crystal & space group & theory & remark & theoretical energy band gap [eV] & expt. \\
\hline
GaInMg3Te4 & I-4m2, No. 119 & r2SCAN+rVV10 & - & 0.00 & - \\
In2Te3S2 & C2/m, No. 12 & DFT-HSE06 & - & 1.22 & - \\
Ti2YLaO5S2 & I4mm, No. 107 & r2SCANh & - & 1.81 & - \\
SnGa4Sb2Se & I-42m, No. 121 & DFT-HSE06 & - & 0.67 & - \\
LiBeP & P63mc & HSE06+D3 & - & 2.06 & - \\
MoGeSi & P4/nmm & DFT-r2SCAN & - & 0.00 & - \\
BiThLaTe & P4/nmm, No. 129 & DFT-HSE06 & - & 0.00 & - \\
rocksalt CdS & Fm-3m, No. 225 & r2SCAN+rVV10 & - & 0.73 & CdS (phase not stated): band gap = 2.4 eV (bulk macrocrystals) \\
Nd2Ge2O7 & Fd-3m, No. 227 & DFT-r2SCAN & 4f levels left out & 3.26 & - \\
AlNaK2H2F4 & I4/mmm, No. 139 & DFT-HSE06 & - & 7.41 & - \\
NiAs-type FeN & - & DFT-r2SCAN & - & 0.00 & - \\
SnPd3O8 & Pmn2_1, No. 31 & DFT-r2SCAN & - & 0.49 & - \\
ZrSnO4 & P2/c & DD-RSH-CAM with spin-orbit coupling & - & 5.20 & - \\
Cd2Li & Immm, No. 71 & DFT-r2SCAN & - & 0.00 & - \\
BeLiF3 & C2/c, No. 15 & DFT-r2SCAN & - & 9.19 & - \\
Al4GeO8 & P21 & DFT-HSE06 & - & 5.05 & - \\
Be2MoNb2C4 & R-3m, No. 166 & DFT-r2SCAN & - & 0.00 & - \\
MnReV2 & P4/mmm, No. 123 & DFT-r2SCAN & - & 0.00 & - \\
Zn2SiO4 & I-42d & DFT-HSE06 & - & 4.74 & Zn2SiO4 (willemite, R-3): band gap = 5.4 eV \\
CaMgZn2O4 & Cmc21 & DFT-r2SCAN & - & 2.55 & - \\
Tc2MoC2 & P6_3/mmc, No. 194 & DFT-HSE06 & - & 0.00 & - \\
AgCl & P6_3/mmc, No. 194 & DFT-HSE06 & - & 2.39 & AgCl (rock-salt, Fm-3m): band gap = 3.2 eV (300 K, indirect) \\
AuLuSi & F-43m, No. 216 & DFT-HSE06 & - & 0.43 & - \\
HfCeO4 & P2/c, No. 13 & DFT-HSE06 & - & 3.51 & - \\
diamond cubic Si & - & DD-RSH-CAM & - & 1.08 & band gap = 1.1 eV (diamond cubic) \\
HfOBr2 & Immm, No. 71 & DFT-HSE06 & - & 3.39 & - \\
Ti3SnO7 & P21/m & r2SCANh & - & 2.40 & - \\
CaCdZnSb2 & P3m1 & DFT-HSE06 & - & 0.56 & - \\
WIr2O6 & P4_2/mnm, No. 136 & r2SCAN+U & without spin-orbit coupling & 0.06 & - \\
CuAlGeSiN4 & Pc & DFT-r2SCAN & - & 1.79 & - \\
ZrBr2 & P6_3/mmc, No. 194 & HSE06+D3 & - & 1.01 & - \\
ordered Hg0.5Zn0.5BeTe2 & Pc, No. 7 & DD-r2SCANH with spin-orbit coupling & - & 1.94 & - \\